Calculated properties

Sn2VSe3Te3 in P3m1, no. 156 / optB88-vdW / volume per atom 28 Å³ per atom
BaCaNb2O6 in Fm-3m, no. 225 / MACE-MPA-0 (machine-learned potential) / volume per atom 14 Å³ per atom
Ti4Mo4C5 in Cm, no. 8, +2% biaxial strain in the (010) plane / r2SCAN / volume per atom 12 Å³ per atom
K2Au2I3Cl3 in Fmm2, no. 42 / PET-MAD-S 1.6+D3(BJ) (machine-learned potential) / volume per atom 33 Å³ per atom
antiperovskite Fe3ZnC, -0.8% biaxial strain in the (001) plane / LDA / volume per atom 10 Å³ per atom
TiOsP in P-62m, no. 189 / r2SCAN / volume per atom 14 Å³ per atom
Hf3ZrN4 in C2/m, no. 12, -1.5% uniaxial strain along [010] / PET-OMat-S (machine-learned potential) / volume per atom 12 Å³ per atom
HfTi5N6 in P-1, no. 2, +1.2% biaxial strain in the (100) plane / GFN1-xTB (tight binding) / volume per atom 9 Å³ per atom
rock-salt argentous fluoride / optB86b-vdW / volume per atom 15 Å³ per atom; vs expt.: volume = 14.89 Å³/atom (diffraction)
Ca2P in R-3m / PBE+D3(BJ) / volume per atom 33 Å³ per atom
ScNbO4 in P-4m2 / PBE / volume per atom 11 Å³ per atom
Nb3AsP2 in Cm, no. 8, Cm order with 42% unlike pairs / PBEsol / volume per atom 16 Å³ per atom